First-principles data

crystal; symmetry; case; experiment; functional; V/N [Å^3/atom]
Nb₂CN; Pmm2, #25; +1% isotropic strain within the (100) plane; -; SevenNet-l3i5 (machine-learned potential); 11.7
19H-SiC; -; +1.5% isotropic strain within the (0001) plane; unstrained SiC (P3m1): volume = 10.34 Å³/atom (diffraction); r²SCAN; 10.6